First-principles data

formula & space group & case & theory & calculated energy gap [eV] & experimental value \\
\hline
monoclinic Al2SSeTe & Cm & keeping the Ga2SSeTe lattice & GW (G0W0 from HSE06) & 2.86 & - \\
orthorhombic ZnSnP14 & Pnma & -3% uniaxial deformation along [010] & r2SCAN0 & 2.62 & unstrained ZnSnP14 (Pnma): band gap = 1.6 eV \\
Au3Cu3P2S8 & P1 & - & mBJ & 1.88 & - \\
tetragonal TaRu & P4/mmm & +1.5% uniaxial deformation along [001] & GGA-PBEsol & 0.00 & - \\
monoclinic Y2CoMnCSi2 & Cm & -2% uniaxial deformation along [001] & GGA-PBEsol & 0.00 & - \\
tetragonal Nb5Cr4 & I4/mmm & keeping the V5Cr4 lattice & GGA-PBEsol & 0.00 & - \\
tetragonal Pb3MgS4 & P4/mmm & biaxially strained by +3% in the (001) plane & SCAN0 & 1.79 & - \\
tetragonal Ca2TaO4 & I4/mmm & - & LDA & 0.00 & - \\
rhombohedral GaAl4PAs4 & R3m & - & HSE & 1.95 & - \\
monoclinic C4H7I2NS2 & Cc & at p = 5 GPa & rVV10 & 2.08 & - \\
orthorhombic V2Pt3 & Immm & biaxially strained by +3% in the (100) plane & LAK & 0.00 & - \\
AgCd2AlSe4 & Cm & - & M11 & 5.95 & - \\
Mg2HfAl & P4/mmm & on the lattice of Mg2HfIn & HSEsol & 0.00 & - \\
orthorhombic Ag3Ba2SrAsSb2 & Amm2 & - & HSE & 0.00 & - \\
MgZn3Se4 & P-43m & - & GW (G0W0 from r2SCAN) & 3.04 & - \\
trigonal Ag2InGaS4 & P-3m1 & - & HSEsol & 1.76 & - \\
tetragonal Lu2SnO & P4/nmm & +4.5% uniaxial deformation along [110] & GGA-PBEsol & 0.00 & - \\
rhombohedral PtIn2GeO6 & R3 & +3.6% uniaxial deformation along [0001] & HSE & 0.00 & - \\
tetragonal Sc4ZrN5 & I4/m & biaxially strained by +0.5% in the (100) plane & GGA-PBEsol & 0.00 & - \\
tetragonal CoGe2 & P42/mnm & biaxially strained by +2% in the (001) plane & HSE & 0.00 & unstrained CoGe2 (phase not stated): band gap = 0 eV (metallic, no gap) \\
chalcopyrite ZnSnAs2 & - & biaxially strained by -1.5% in the (001) plane & HSE & 0.72 & unstrained ZnSnAs2 (chalcopyrite, I-42d): band gap = 0.73 eV (300 K) \\
tetragonal Sc5Ag4In & P4/mmm & biaxially strained by +2.25% in the (001) plane & r²SCAN & 0.00 & - \\
monoclinic CePd2Al3In5 & Cm & biaxially strained by -3% in the (100) plane & HSE & 0.00 & - \\
tetragonal NbNiCo2 & P4/mmm & - & PBEsol+SOC & 0.00 & - \\